Q: What does PET-MAD-S 1.6 (machine-learned potential) give for Cd$_3$Zn$_3$SeTe$_5$ in No. 156 (at 2 GPa)?
A: The volume is 29.5 Å³/atom.

Q: What does MS2 give for CdO (cadmium monoxide) in No. 225 (biaxially strained by -1.5% in the (110) plane)?
A: The volume is 12.8 Å³/atom.
When unstrained CdO (Fm-3m) is measured, the volume is 12.94 Å³/atom (diffraction).

Task: estimate the PET-MAD-S 1.6 (machine-learned potential) result for BaTe (barium monotelluride) in No. 221 (at 6 GPa).
Answer: volume 33.2 Å³/atom
Experiment gives BaTe (Fm-3m) at ambient pressure a volume of 42.62 Å³/atom (diffraction).

Task: estimate the r²SCAN result for ZrTiCoPd in P4mm.
Answer: volume 15.5 Å³/atom

Task: estimate the HSE result for Y2FeZnC in P4/mmm (+3.6% uniaxial strain along [110]).
Answer: volume 18.0 Å³/atom

Q: What does GGA-PBEsol give for CaCu$_2$GaAl in No. 119?
A: The volume is 17.2 Å³/atom.

Task: estimate the DFT-LDA result for O (oxygen) in No. 63 (at 1.5 GPa).
Answer: volume 9.8 Å³/atom

Task: estimate the HSE result for RuCuZn$_2$ in No. 123.
Answer: volume 13.1 Å³/atom

Task: estimate the HISS+SOC result for BeCd2Te3 in Cc.
Answer: volume 29.9 Å³/atom

Task: estimate the DFT-LDA result for BaAl$_2$S$_2$Se$_2$ in No. 66.
Answer: volume 25.7 Å³/atom

Q: What does GGA-PBEsol give for ScInSnAl in No. 2?
A: The volume is 20.9 Å³/atom.

Task: estimate the GFN1-xTB (tight binding) result for Ga$_2$AlBAs$_4$ in No. 156.
Answer: volume 20.6 Å³/atom